According to r2SCAN, iron diindium tetrasulfide [I-4, tetragonal] (-1.5% (110) biaxial strain) has a calculated VBM–CBM gap of 0.28 eV. Measurements on unstrained FeIn2S4 (alloy, Fd-3m) find a band gap of 1.45 eV (80 K, optical transmission).
At the PBEsol level, Hf₆C [P-31m, trigonal] shows an elastic stiffness c33 of 221.9 GPa, an elastic stiffness c44 of 68.54 GPa, a ν_H of 0.262, a longitudinal sound velocity v_l (polycrystalline) of 4.093 km/s, a v_t (polycrystal) of 2.325 km/s and a Debye temperature Θ_D from the average sound velocity of 285.7 K.
At the MACE-MPA-0 (machine-learned potential) level, Ni7AgIn4 [Imm2] (at 7.5 GPa) shows a V/N of 14.1 Å³/atom.
At the PBEsol level, Pb₂CdS₃ [I4/mmm, tetragonal] (+0.5% (110) biaxial strain) shows a strain energy E_s of 0.425 meV atom⁻¹ and a mean in-plane stress σ_∥ (positive = tensile) of 0.698 GPa.
According to MS-PBEl, BaPbCu2Se2F2 [P4mm] (remark: doubtful: it includes the strain energy of another functional's geometry) has a ΔE_f of -1.45 eV per atom.
According to HSE06, Mo3WS12 [Cm] has an onset of the high-absorption region (α ≥ 10/μm) of 1.977 eV, an optical reflectance for 589 nm light of 36.66 %, a RI at 589 nm of 3.931, an extinction coefficient at 589 nm of 0.713, a RI at 193 nm of 1.585 and an extinction coefficient at 193 nm of 1.742.
According to r2SCAN, Ru₂IrO₆ [P-3m1, trigonal] has a unit cell dimension a of 3.445 angstrom, a cell length c of 8.261 angstrom, a crystal density of 9.588 g cm⁻³ and a ⟨d_NN⟩ of 2.070 angstrom.
According to MACE-MPA-0 (machine-learned potential), Y₄Co₃Zn [Pmm2, orthorhombic] (+1% (010) biaxial strain) has a V/N of 21.2 Å³/atom.